First-principles data

PtPd₂Te₆(112̄0) surface (R3̄), 10.5 Å film
functional: r²SCAN
mean distance to the nearest neighbour: 2.662 Å
distance between the film's outermost nuclei: 9.179 Å
shortest distance between two atoms: 2.648 Å

Mg₂CdHgSe₄ (Cm)
functional: r²SCAN
energy of formation: -0.98 eV/atom

AlCu, (010)-oriented film, about 8 Å thick (on the ordered crystal's own axes)
functional: PBEsol
work function: 4.66 eV

NiZn₂Al₆(101̄0) surface (P6̄2m), 17.9 Å film
functional: r²SCAN
surface energy: 0.93 J/m2

La3Pd6Zn2Al (P-3m1), (10-10) surface, 14.7 Å film
functional: PBEsol
density of states within about 0.2 eV of the Fermi level: 0.555 states/eV per atom

VNi(101) surface (P4/nmm), 10.3 Å film
functional: PBEsol
work function: 4.78 eV

CaLa₂ThN₄(100) surface (I4/mmm), 7.7 Å film
functional: r2SCAN+D4
surface energy: 0.90 J/m2

CdZn₄Se₄Te(010) surface (Imm2), 4.1 Å film
functional: EV93
calculated smallest direct gap: 1.736 eV

NbRh₃ (Pm3̄m)
functional: PBEsol
volume: 14.2 Å³/atom
experimental value: volume = 14.34 Å³/atom (diffraction)

ZrTaAlC (P6₃mc)
functional: PBEsol
density of states within about 0.4 eV of the Fermi level: 0.325 states/eV per atom
shear modulus (Hill average): 116.5 GPa
Young's modulus (Hill average): 284.0 GPa
elastic constant C11: 324.5 GPa
elastic constant C12: 86.31 GPa
elastic constant C13: 104.0 GPa

Sc4InBiN2 (P-6m2), neutral Sc vacancy (site 1 of 2), 32-atom cell, from the pure elements
functional: PBEsol
remark: doubtful
defect formation energy: 2.67 eV

Mg2Ga3AlO8 (C2/m), neutral O vacancy (next to 2 Ga and 2 Mg), 28-atom cell
functional: DD-RSH-CAM
calculated widest gap near the Fermi level: 3.921 eV
calculated gap between filled and empty levels: 3.921 eV

Mg₃ZnO₄ (Cmmm)
functional: MACE-MPA-0 (machine-learned potential)
bulk modulus: 154 GPa

Pt₁₂AgZn₃ (P4/mmm), neutral missing platinum atom (site 3 of 5), 32-atom cell
functional: PBEsol
density of states within about 0.4 eV of the Fermi level: 0.774 states/eV per atom

delafossite PdCoO₂(112̄0) surface (R3̄m), 8.4 Å film
functional: PET-OMat-S (machine-learned potential)
surface energy: 1.24 J/m2

NiAuSn6 (C2/m)
functional: PBEsol
elastic Debye temperature: 135.9 K

MnPd₃Al₄(110) surface (P4/mmm), 10.5 Å film
functional: HSE06
remark: doubtful
work function: 4.75 eV

HfPtS₃Se, phosphorus at the selenium position in a sheet, 25% P
functional: HSE06
remark: doubtful
electron affinity: 5.28 eV

Ga₂Al₅N₇(100) surface (C2/m), 9.1 Å film
functional: HSE06
remark: doubtful: the cells may differ in a second way, such as a distortion that only some of them made, so their differences needn't come from the stated change
calculated band gap: 3.12 eV

CdZnSSe (Pmm2), gallium at the zinc position (site 2 of 3), 1 in 6
functional: WC
remark: doubtful: it includes the strain energy of another functional's geometry
substitution energy: 1.16 eV

AlVO₄ (F4̄3m)
functional: HISS
calculated widest gap near the Fermi level: 5.905 eV
calculated gap between filled and empty levels: 5.905 eV

CoAu2CuSn4 (P3m1), (11-20) surface, 10.3 Å film
functional: r²SCAN
density of states within about 0.2 eV of the Fermi level: 0.593 states/eV per atom

MgLaCuP₂(112̄0) surface (P3m1), 4.1 Å film
functional: HSE06
calculated smallest direct gap: 1.908 eV

Sn7GeSi6C2 (Pm)
functional: SevenNet-l3i5 (machine-learned potential)
energy of formation: 0.40 eV/atom